Computed values

formula & symmetry & case & functional & result & lab value \\
\hline
MnP-type nickel monosilicide & Pnma & - & r2SCAN & lattice parameter along the a axis 5.130 Å; b lattice parameter 3.328 Å; lattice parameter c 5.574 Å & a = 5.173, b = 3.338, c = 5.605 Å (diffraction, on the paper's own axes) \\
Mn5Si3-type Zr5Si3 & P63/mcm & Ba substituting for Zr (8-fold site), 1 in 20 & r2SCAN & lattice parameter along the a axis 8.043 Å; lattice parameter c 5.671 Å; average distance from the dopant site to its 8 nearest neighbors 2.981 Å; change in cell volume per atom 2.953 % & - \\
CaHfGeO5 & C2/c & N substituting for O (site 1 of 3), 1 in 20 & r2SCAN & lattice parameter along the a axis 6.823 Å; b lattice parameter 9.111 Å; lattice parameter c 7.535 Å; average distance from the dopant site to its 3 nearest neighbors 2.161 Å; change in cell volume per atom 1.128 % & - \\
1T-SnSe2 & P-3m1 & Zr substituting for Sn, 1 in 9 & r2SCAN+D3(BJ) & lattice parameter along the a axis 3.824 Å; lattice parameter c 6.258 Å; average distance from the dopant site to its 6 nearest neighbors 2.716 Å; change in cell volume per atom 0.419 % & - \\
NaO3Cl & P213 & Mg substituting for Na, 1 in 8 & r2SCAN & lattice parameter along the a axis 6.479 Å; average distance from the dopant site to its 6 nearest neighbors 2.148 Å; change in cell volume per atom -2.722 % & - \\
rhombohedral La2MnNiO6 & - & Mg(Ni), 1 in 4 & r2SCAN & lattice parameter along the a axis 5.506 Å; lattice parameter c 13.22 Å; average distance from the dopant site to its 6 nearest neighbors 2.031 Å; change in cell volume per atom 0.194 % & - \\
tetragonal PdTl2Br2Cl4 & I4/mmm & - & HSE06 & lattice parameter along the a axis 7.166 Å; lattice parameter c 10.12 Å; calculated density 5.219 g cm⁻³; average distance from each atom to its closest neighbor 2.627 Å; shortest nearest-neighbor distance 2.311 Å & - \\
Sr2Nb2O7 & C2/m & - & HSE06 & lattice parameter along the a axis 6.946 Å; b lattice parameter 10.26 Å; lattice parameter c 5.614 Å & - \\
beta-cristobalite silicon dioxide & I-42d & Bi(Si), 12.5% Bi & HSE06 & lattice parameter along the a axis 5.054 Å; lattice parameter c 7.645 Å; average distance from the dopant site to its 4 nearest neighbors 2.065 Å; change in cell volume per atom 5.897 % & - \\
trigonal NbW3Se7Te & P3m1 & - & r2SCAN+D3(BJ) & lattice parameter along the a axis 3.365 Å; lattice parameter c 26.19 Å & - \\
orthorhombic silver aluminum oxide & Pna2_1 & P(Al), 1 in 8 & r2SCAN & lattice parameter along the a axis 5.400 Å; b lattice parameter 7.136 Å; lattice parameter c 5.400 Å; average distance from the dopant site to its 4 nearest neighbors 1.538 Å; change in cell volume per atom 2.159 % & - \\
wurtzite GaAs & P63mc & Hg substituting for Ga, 1 in 18 & r2SCAN & lattice parameter along the a axis 4.002 Å; lattice parameter c 6.633 Å; average distance from the dopant site to its 4 nearest neighbors 2.589 Å; change in cell volume per atom 1.099 % & - \\
NiSi2 & I4/mmm & under -0.75% of biaxial strain in the (001) plane & PBEsol & lattice parameter along the a axis 3.783 Å; lattice parameter c 5.446 Å & - \\
monoclinic Pd4AuAl & C2/m & - & r2SCAN & lattice parameter along the a axis 9.331 Å; b lattice parameter 8.488 Å; lattice parameter c 4.709 Å & - \\
Hf2Si & I4/mcm & - & r2SCAN & lattice parameter along the a axis 6.551 Å; lattice parameter c 5.163 Å & a = 6.48, c = 5.21 Å (tetragonal) \\
MgAgSb & I-4c2 & Bi substituting for Sb, 1 in 8 & PBEsol & lattice parameter along the a axis 9.171 Å; lattice parameter c 12.59 Å; average distance from the dopant site to its 9 nearest neighbors 3.057 Å; change in cell volume per atom 0.791 % & - \\
tetragonal Zr5Ru4Cu & P4/mmm & - & r2SCAN & lattice parameter along the a axis 3.248 Å; lattice parameter c 16.42 Å; calculated density 8.857 g cm⁻³; average distance from each atom to its closest neighbor 2.821 Å; shortest nearest-neighbor distance 2.820 Å & - \\
orthorhombic cesium iodate & Pmn2_1 & N(O) (5-fold site), 1 in 18 & HSE06 & lattice parameter along the a axis 6.734 Å; b lattice parameter 4.714 Å; lattice parameter c 6.763 Å; ⟨dNN⟩ at the dopant site 1.902 Å; change in cell volume per atom 0.897 % & - \\
triclinic Y6As2SbBi3 & P-1 & La(Y) (next to 3 As and 3 Bi), 1 in 18 & r2SCAN & lattice parameter along the a axis 4.339 Å; b lattice parameter 8.739 Å; lattice parameter c 9.745 Å; average distance from the dopant site to its 6 nearest neighbors 3.143 Å; change in cell volume per atom 1.014 % & - \\
tetragonal nickel monoaluminide & I4_1/amd & - & r2SCAN & lattice parameter along the a axis 3.469 Å; lattice parameter c 7.893 Å & - \\
rhombohedral Au2AgZn & R-3m & - & r2SCAN & lattice parameter along the a axis 2.940 Å; lattice parameter c 26.79 Å; calculated density 14.09 g cm⁻³; average distance from each atom to its closest neighbor 2.748 Å; shortest nearest-neighbor distance 2.690 Å & - \\
beta-Ti3Au & Pm-3n & Li(Ti), 1 in 24 & r2SCAN & lattice parameter along the a axis 5.081 Å; average distance from the dopant site to its 14 nearest neighbors 2.949 Å; change in cell volume per atom -0.187 % & - \\
LiCaUF8 & I-4 & O substituting for F (3-fold site), 6.25% O & PBEsol & lattice parameter along the a axis 5.234 Å; lattice parameter c 10.79 Å; ⟨dNN⟩ at the dopant site 1.865 Å; change in cell volume per atom -0.976 % & - \\
orthorhombic Pt6Ni5Si & Cmmm & - & r2SCAN & lattice parameter along the a axis 3.866 Å; b lattice parameter 11.60 Å; lattice parameter c 7.029 Å; calculated density 15.72 g cm⁻³; average distance from each atom to its closest neighbor 2.575 Å; shortest nearest-neighbor distance 2.545 Å & - \\
tetragonal CuSn2S4 & I4_1/amd & Ag(Cu), 1 in 4 & PBEsol & lattice parameter along the a axis 7.493 Å; lattice parameter c 10.61 Å; average distance from the dopant site to its 4 nearest neighbors 2.434 Å; change in cell volume per atom 2.168 % & - \\
tetragonal Y3Zn2Ga & P4/mmm & - & r2SCAN & lattice parameter along the a axis 3.561 Å; lattice parameter c 10.73 Å & - \\
cubic Ti3Zn3N & Fd-3m & Sn(Ti), 1 in 12 & r2SCAN & lattice parameter along the a axis 11.48 Å; average distance from the dopant site to its 2 nearest neighbors 2.398 Å; change in cell volume per atom 2.143 % & - \\
tetragonal La2IrRhP2O2 & P-4m2 & Mn(Rh), 1 in 4 & r2SCAN & lattice parameter along the a axis 4.001 Å; lattice parameter c 8.632 Å; average distance from the dopant site to its 4 nearest neighbors 2.224 Å; change in cell volume per atom -0.753 % & - \\
CdSe & Fm-3m & Ge substituting for Se, 1 in 16 & PBEsol & lattice parameter along the a axis 5.642 Å; average distance from the dopant site to its 6 nearest neighbors 2.847 Å; change in cell volume per atom 0.093 % & - \\
tetragonal YMnCrSi2 & I-4m2 & Ti(Mn), 1 in 5 & r2SCAN & lattice parameter along the a axis 4.002 Å; lattice parameter c 10.64 Å; average distance from the dopant site to its 4 nearest neighbors 2.501 Å; change in cell volume per atom 0.951 % & - \\
CaMoO4 & C2/m & W substituting for Mo (site 1 of 2), 25% W & HSE06 & lattice parameter along the a axis 11.00 Å; b lattice parameter 10.12 Å; lattice parameter c 7.481 Å; average distance from the dopant site to its 4 nearest neighbors 1.773 Å; change in cell volume per atom 0.181 % & - \\
titania-II & - & - & HSE06 & lattice parameter along the a axis 4.532 Å; b lattice parameter 5.488 Å; lattice parameter c 4.878 Å & a = 4.531, b = 5.501, c = 4.906 Å (powder, on the paper's own axes) \\